Simulation summary

crystal  symmetry  functional  remark  calculated band-gap energy [eV]  lab value
Ga₃Mg₅Ba  Cmcm  DFT (r2SCAN)  -  0.00  -
tetragonal spinel cobalt manganite  -  r2SCAN+U  -  1.37  -
Nb₄Sr₅O₁₅  P-3m1  DD-RSH-CAM with spin-orbit coupling  -  5.09  Nb4Sr5O15 (P-3c1): band gap = 4.04 eV (powder, diffuse reflectance onset)
Ga₂ZnTeS₃  P2/m  hybrid DFT (HSE06)  -  1.32  -
RuZnO₄  P2/c  DFT (r2SCAN)  -  0.08  -
NbScSr₂O₆  P2₁/c  DD-r2SCANH with spin-orbit coupling  -  5.45  -
praseodymium oxytelluride  I4/mmm  hybrid DFT (HSE06)  4f levels left out  2.35  optical gap = 2.6 eV (roughly, at an unstated temperature, from a diffuse-reflectance Tauc plot, on a powder)
K4TeO5  I4  DFT (r2SCAN)  -  2.34  -
Ba₅Sb₂O₂  Cc  DD-r2SCANH with spin-orbit coupling  -  1.79  -
(C₂H₇ON₄)(C₂N₃)  C2/c  hybrid DFT (HSE06)  -  5.55  -
C-type aluminum metaphosphate  -  DFT (r2SCAN)  -  6.76  -
ZnHgMg₂S₄  I-42m  DD-r2SCANH with spin-orbit coupling  -  3.41  -